Simulation summary

MACE-MPA-0 (machine-learned potential) predicts that AlYScN3 [#156] has an incompressibility of 181 GPa.

PET-OMat-S (machine-learned potential) gives Hg2Zn2S2TeSe [#6] an incompressibility of 49 GPa.

optB88-vdW predicts that antimony trisulfide [#166] has an incompressibility of 42 GPa. As measured, Sb2S3 (Pnma) has a bulk modulus of 27.2 GPa (300 K, synchrotron powder XRD).

DFT-r2SCAN predicts that CuMg3O4 [#221] has an incompressibility of 180 GPa.

DFT-PBEsol predicts that SnCsI2Br perovskite [#123] has an incompressibility of 19 GPa.

PET-OMat-S (machine-learned potential) predicts that aluminum antimonide [#216] has an incompressibility of 49 GPa. As measured, it has a bulk modulus of 59.2 GPa.

PBE+D3(BJ) predicts that tetragonal bismuth oxybromide has an incompressibility of 39 GPa.

DFT (LDA) predicts that tin(II) bromide [#164] has an incompressibility of 21 GPa.

GFN1-xTB (tight binding) gives ordered Si0.5Ge0.5 [#4] an incompressibility of 60 GPa.

PET-OMAD-S (machine-learned potential) predicts that Bi2Re3S3 [#189] has an incompressibility of 108 GPa.

DFT-PBEsol gives ordered In0.5Al0.5Sb [#115] an incompressibility of 48 GPa.

PET-OMat-S (machine-learned potential) gives Ta2W3CN4 [Amm2] an incompressibility of 352 GPa.

DFT-PBEsol gives B2AsSb [#156] an incompressibility of 119 GPa.

MACE-MPA-0 (machine-learned potential) predicts that Ni7Co2Fe3 [#47] has an incompressibility of 202 GPa.

SevenNet-0 (machine-learned potential) predicts that alpha-quartz SiO2 [P3221] has an incompressibility of 35 GPa. In experiments on SiO2 (P3221), the bulk modulus is 37.4 GPa (α-quartz, isothermal, Voigt-Reuss-Hill average from single-crystal data, ultrasonic).

DFT-PBE predicts that TaWSi2 [#187] has an incompressibility of 195 GPa.

PET-OMat-S (machine-learned potential) predicts that MoZrN2 [#187] has an incompressibility of 231 GPa.

EAM (force field) gives Co4MoTi [#187] an incompressibility of 163 GPa.

PET-OMat-S (machine-learned potential) predicts that TiMoN2 [#166] has an incompressibility of 313 GPa.

DFT-r2SCAN gives copper(II) sulfide [#216] an incompressibility of 93 GPa.

PET-MAD-S 1.6 (machine-learned potential) predicts that W2Mo2BP [P21] has an incompressibility of 262 GPa.

MACE-MPA-0 (machine-learned potential) predicts that ordered Sn1.5Ge2.5C [#44] has an incompressibility of 71 GPa.

DFT (LDA) predicts that ordered W0.5Mo0.5Te2 [#187] has an incompressibility of 45 GPa.

DFT-PBE gives B1 aluminum arsenide an incompressibility of 82 GPa. As measured, AlAs (F-43m) has a bulk modulus of 74 GPa (X-ray diffraction in a diamond anvil cell).

SevenNet-0 (machine-learned potential) gives YSc2N3 [#164] an incompressibility of 189 GPa.

PET-OMat-S+D3(BJ) (machine-learned potential) predicts that Li2ZrWO6 [R3] has an incompressibility of 123 GPa.

DFT-PBEsol gives half-Heusler PdYSb an incompressibility of 99 GPa.

PET-OMat-S (machine-learned potential) predicts that AlSnAsSe [#123] has an incompressibility of 63 GPa.

SevenNet-0 (machine-learned potential) gives gallium niobate [#26] an incompressibility of 35 GPa.

CHGNet 0.3.0 (machine-learned potential) predicts that V2PrLaO6 [#123] has an incompressibility of 161 GPa.

CHGNet 0.3.0 (machine-learned potential) predicts that rock salt lanthanum monosulfide [#225] has an incompressibility of 81 GPa. In experiments on LaS (Fm-3m), the bulk modulus is 89 GPa.

r2SCAN+rVV10 predicts that tungsten trioxide [#129] has an incompressibility of 186 GPa. Measurements on WO3 (P21/c) find a bulk modulus of 27 GPa.